Calculated properties

Na6AgAuO2 [P-6m2]
functional: PBEsol
elastic stiffness constant C11: 24.10 GPa
elastic stiffness constant C12: 10.15 GPa
elastic stiffness constant C13: 2.11 GPa
elastic stiffness constant C33: 56.28 GPa
elastic stiffness constant C44: -4.79 GPa

As3 B5 In2 N4 [Cm, monoclinic]
functional: r2SCAN
calculated density: 5.077 g/cm3
average nearest-neighbor distance: 1.752 Å
lattice parameter along the a axis: 20.15 Å
b lattice parameter: 2.719 Å
c lattice constant: 7.142 Å
β (conventional cell): 109.4 degrees

rhombohedral elemental bismuth [R-3m, rhombohedral], +3% strain along [1-100], no Poisson relaxation
functional: PBEsol
lowest ω_opt(Γ) (< 0 if imaginary): 58.00 cm-1

Ge7 S1 Te6 [R-3m, rhombohedral]
functional: PBEsol
remark: without LO-TO splitting
ω_max(Γ): 204 cm-1

Ag1 Sr2 [I4/mcm, tetragonal]
functional: vdW-DF3-opt1
density of electronic states g(E) within roughly 0.2 eV on either side of the Fermi level: 0.851 states/eV per atom

MgBiAsO4 [Cm]
functional: HSE06
remark: doubtful: it includes the strain energy of another functional's geometry
ΔH_mix relative to MgBi2O4 (C2/m) and MgAs2O4 (C2/m): 38.83 meV atom⁻¹

iron thiogallate [P-42m, tetragonal]
functional: HSE06
remark: not the ground state
net magnetic moment μ: 0.57 μB per atom

Cr1 F6 Sr1 [P312, trigonal]
functional: PBEsol
average volume per atom: 15.4 A^3/atom
measured: Cr1 F6 Sr1 (R-3m): volume 12.52 Å³/atom (diffraction)